Task: estimate the G0W0 from r2SCAN (with r2SCAN's spin-orbit coupling added) result for In3AlP4 in P-43m.
Answer: calculated spin-orbit-corrected G0W0 minimum direct gap 2.10 eV and calculated Eg,dir − Eg (G0W0+SOC) 0.00 eV

Task: estimate the r2SCAN meta-GGA result for Cu2ZnO4 in I41/amd.
Answer: formation energy from the elements -0.89 eV per atom

Q: What does the study of a defect (r2SCAN+rVV10, against HSE06's band edges) give for the Mg interstitial in ordered In0.75Ga0.25Sb in P-43m?
A: The E_form (mid-gap Fermi level, growth conditions favoring the defect) is 0.90 eV and the interstitial E_f at EF = Eg/2 (elemental chemical potential) is 0.35 eV.

Task: estimate the r2SCAN meta-GGA result for HoZr3Ir2 in Fd-3m.
Answer: formation energy from the elements -0.65 eV per atom

Q: What does RPA, on RPBE's structures give for the (111) surface of TiZnAl2 in P4/mmm (sites: 1)?
A: The E_ads(H) from the RPA is -0.41 eV, the RPA adsorption energy of OH is -1.26 eV and the RPA adsorption energy of H relative to that of OH is 0.84 eV.

Q: What does r2SCAN meta-GGA give for the (001) surface of Cu2InBSe4 in I-42m (remark: may be polar)?
A: The E_surf is 1.13 J/m^2.

Q: What does r2SCAN+rVV10 give for Hg7Cd24SnSe32 in P-43m?
A: The net magnetization is 0.00 Bohr magnetons per atom.

Q: What does r2SCAN meta-GGA give for a neutral vacant N site in Eu3InN in Pm-3m (nitrogen-rich environment)?
A: The formation energy is 1.88 eV.

Q: What does G0W0 from r2SCAN give for Ca3Ti2O7 in I4/mmm?
A: The calculated G0W0 band gap is 3.91 eV.
Experiment gives Ca3Ti2O7 (Cmc21) a band gap of 3.94 eV (single crystal, 300 K, optical absorption).

Task: estimate the r2SCAN meta-GGA result for the (110) surface of B20 RuGe in P213.
Answer: E_surf 1.81 J/m^2

Task: estimate the r2SCAN meta-GGA result for D03 FeCo3.
Answer: ρ 8.64 g/cm³, decomposition energy (negative if stable) 29 meV atom⁻¹, cohesive energy 4.79 eV per atom and total DOS at the Fermi energy 0.89 per eV per atom

Q: What does r2SCAN meta-GGA give for Ni2PdSe2 in I4/mmm?
A: The formation energy E_f of the most favorable swap defect between two different elements is 0.50 eV.

Task: estimate the r2SCAN+rVV10 result for NdSe2 in P21/c.
Answer: mean atomic volume 24.8 A^3/atom

Q: What does r2SCAN meta-GGA give for Li2IrO3 in C2/c (NSP calculation)?
A: The mean atomic volume is 8.8 A^3/atom.

Task: estimate the r2SCAN+rVV10 result for Y12Sn4SiS28 in P1.
Answer: mean atomic volume 21.9 A^3/atom

Task: estimate the GGA-PBEsol result for Hf2Nb2C3 in R-3m.
Answer: ρ 10.64 g/cm³, decomposition energy (negative if stable) 13 meV atom⁻¹ and total DOS at the Fermi energy 0.26 per eV per atom

Q: What does r2SCAN meta-GGA give for Sc4TaN5 in R-3m?
A: The formation energy from the elements is -2.01 eV per atom.

Q: What does PBEsol, with HSE06's band energies give for MgGeAs2 in I-42d (carriers: electrons)?
A: The electron mobility μe along the most favorable axis, from full electron–phonon matrix elements is 4100 cm² V⁻¹ s⁻¹, the basal-plane electron mobility (tetragonal, trigonal or hexagonal crystal) is 3600 cm² V⁻¹ s⁻¹, the electron mobility along the c axis of a tetragonal, trigonal or hexagonal crystal is 4100 cm² V⁻¹ s⁻¹, the weighted electron mobility μ(m*_DOS/me)^(3/2) is 130 cm² V⁻¹ s⁻¹, the momentum relaxation time τm of electrons is 250 fs and the thermopower magnitude at an electron density of 10¹⁸ cm⁻³ from the same model is 180 uV/K.

Task: estimate the HSE06 hybrid DFT result for orthorhombic antiperovskite Ca3AsN.
Answer: calculated band-gap energy 1.71 eV

Task: estimate the r2SCAN+rVV10 result for AsSe2 in C2.
Answer: bulk modulus B0 19 GPa

Q: What does r2SCAN+U give for the (01-15) surface of CaScTi(PO4)3 in R3c (remark: perhaps lowered by a distortion)?
A: The E_surf is 1.02 J/m^2.

Task: estimate the r2SCAN, against HSE06's band edges result for Cu replacing Sn in BeSnP2 in I-42d.
Answer: acceptor ionization energy ΔEA from the valence band edge 0.39 eV

Task: estimate the r2SCAN meta-GGA result for AuSb2As in P4mm.
Answer: calculated band-gap energy 0.00 eV

Task: estimate the r2SCAN+U result for InTi7Si8O28 in C2.
Answer: ρ 3.79 g/cm³